{"compound": "MnRu2PdCo2", "space_group": "P4mm", "method": "DFT-PBEsol", "remark": "not the ground state", "average volume per atom [Å^3/atom]": 12.3}
{"compound": "tetragonal lithium oxide (Li2O)", "space_group": "P42/mnm", "method": "WC", "calculated band gap [eV]": 3.56, "lab value": "Li2O (Fm-3m): band gap = 8.0 eV (single crystal)"}
{"compound": "alpha-Pt3Nb", "method": "DFT-PBEsol", "formation energy from the elements [eV per atom]": -0.70}
{"compound": "monoclinic lead cobalt tungstate (Pb2CoWO6)", "space_group": "C2/m", "method": "WC", "calculated band gap [eV]": 0.00}
{"compound": "trigonal VTi2SSe5", "space_group": "P3m1", "system": "shear strain of +4.5% between the [11-20] and [1-100] directions", "method": "OFR2", "D(E) averaged from about 0.2 eV below to about 0.2 eV above E_F [states/eV per atom]": 0.343, "spin polarization P close to the Fermi level [%]": 36.95, "largest local magnetic moment (spin contribution) [μB]": 1.246}
{"compound": "hexagonal Ni2ZrSi", "space_group": "P63/mmc", "method": "MS-PBEl", "remark": "doubtful: it includes the strain energy of another functional's geometry", "formation energy from the elements [eV per atom]": -0.74}
{"compound": "Ti2Zr2S7Se", "space_group": "P3m1", "system": "on the lattice of Hf2Zr2S7Se", "method": "DFT-PBEsol", "remark": "doubtful: the gap is so narrow that the bands may be crossed or inverted", "calculated band gap [eV]": 0.08}
{"compound": "hexagonal GaTe", "space_group": "P63/mmc", "system": "at 2 GPa", "method": "HSE06+D3(BJ)", "calculated band gap [eV]": 0.59, "lab value": "GaTe (P63/mmc): smallest direct gap = 1.45 eV (film, optical transmission)"}
{"compound": "ZrSi5N8", "space_group": "F-43m", "method": "DFT-PBEsol", "elastic tensor component C44 [GPa]": 181.6, "ν_H": 0.283, "polycrystalline longitudinal sound velocity [km s⁻¹]": 10.10, "polycrystalline transverse sound velocity [km s⁻¹]": 5.555, "Debye temperature from elastic constants [K]": 879.7}
{"compound": "In2GaAlSb4", "space_group": "P3m1", "method": "PET-OMAD-S (machine-learned potential)", "elastic tensor component C44 [GPa]": 19.43, "ν_H": 0.287, "calculated Vickers hardness (empirical relation) [GPa]": 3.331, "polycrystalline longitudinal sound velocity [km s⁻¹]": 3.719, "polycrystalline transverse sound velocity [km s⁻¹]": 2.034, "Debye temperature from elastic constants [K]": 213.4}
{"compound": "tetragonal Ti2ZrN3", "space_group": "I4/mmm", "system": "-1.5% [110] uniaxial strain", "method": "DFT-PBEsol", "D(E) averaged from about 0.2 eV below to about 0.2 eV above E_F [states/eV per atom]": 0.381, "elastic strain energy [meV atom⁻¹]": 4.016, "tension-positive uniaxial stress [GPa]": -8.668}
{"compound": "ZnPb3Se2Te2", "space_group": "R3m", "method": "PET-MAD-S 1.6 (machine-learned potential)", "lowest optical-branch frequency at the BZ center (negative for an imaginary mode) [cm^-1]": -26.52}